DFT results

## Bi₂Te₃, 2D form
PBE results
electron affinity: 4.50 eV

## low-temperature 2H-BaMnO₃, +1% uniaxial deformation along [0001]
PBE results
largest spin moment on one atom: 2.671 μB
experimental value: BaMnO3 (P63cm): ordered moment 1.31 μB (for Mn, at 1.7 K, by neutron diffraction, on a powder)

## Co₃Ni₄Cu in P3m1, trigonal, -1% (101̄0) biaxial strain
PBEsol results
net moment: 0.93 μB per atom

## CuSnO₂, 2D form, ε_biax = +1.6% in plane
PBEsol results
work function: 5.22 eV

## In4Te2SeS in Fmm2, +2% biaxial strain in the (010) plane
LDA results
energy relative to the unstrained cell: 4.636 meV/atom
mean in-plane stress, positive in tension: 1.302 GPa

## Ge₂OF₅ in C2/m, monoclinic
PBEsol results
density: 4.718 g/cm³
mean distance to the nearest neighbour: 1.845 Å
lattice constant a: 8.484 Å
lattice constant b: 6.210 Å
lattice constant c: 7.639 Å
β of the conventional cell: 116.3 °

## Cd4Se3Te in P3m1
HSE06 results
calculated smallest direct gap: 0.966 eV

## Co2Te3 in R-3
WC results
density of states within about 0.2 eV of the Fermi level: 0.724 states/eV per atom
spin polarisation near the Fermi level: -25.27 %
largest spin moment on one atom: 0.754 μB

## SiC in P6₃/mmc, hexagonal
optB86b-vdW results
calculated band gap: 0.00 eV
experimental value: SiC (6H, P63mc): band gap 2.9 eV

## Sr₂TiBiO₆ in Fm3̄m, cubic
PBEsol results
volume: 13.8 Å³ per atom

## NaSbS₃ in R3c, rhombohedral
PBEsol results
energy of formation: -0.31 eV per atom

## PbGe₅ in P2₁, monoclinic
PBEsol results
lattice constant a: 6.048 Å
lattice constant b: 6.075 Å
lattice constant c: 7.392 Å
density: 6.975 g/cm³
mean distance to the nearest neighbour: 2.536 Å
β of the conventional cell: 90.63 °